DFT results

SrCuSi (space group P4/nmm)
functional: HSE06
calculated band gap: 0.00 eV

Li₂MgCdBi₂ (space group P4̄m2, #115)
functional: r²SCAN
calculated band gap: 0.22 eV

Mg₂Zn₂S₃Se (space group P3m1, #156), uniaxial strain ∥ [112̄0]: -1%
functional: HSE06
calculated band gap: 2.92 eV

Y2RuNiZn (space group Imm2)
functional: HSEsol
calculated band gap: 0.00 eV

InGaAl2P4 (space group Cm)
functional: HSE06
calculated band gap: 2.24 eV

2H-AgAlO₂
functional: PBEsol+SOC
calculated band gap: 1.56 eV
measured: AgAlO2 (Pna21): optical gap 2.8 eV (give or take 0.1, at an unstated temperature, by diffuse reflectance, on a powder)

CdZnTe₂ (space group Pmn2₁, #31)
functional: HSE03
calculated band gap: 1.57 eV

SrCa2LaRh (space group P4/mmm)
functional: HSE06
calculated band gap: 0.00 eV

Cu₂B₂STeSe₂ (space group C2, #5)
functional: r²SCAN
calculated band gap: 1.33 eV

Cd2Al2O5 (space group Ima2), on the lattice of Ca2Al2O5
functional: DD-r²SCANH
calculated band gap: 3.53 eV

Co4CdInGe4 (space group C2/m)
functional: HSE06
calculated band gap: 0.00 eV

Zr₃RhSi₃Ge₂ (space group P6̄2m, #189), using the Zr₃RhGa₃Ge₂ cell parameters
functional: GGA-PBEsol
calculated band gap: 0.00 eV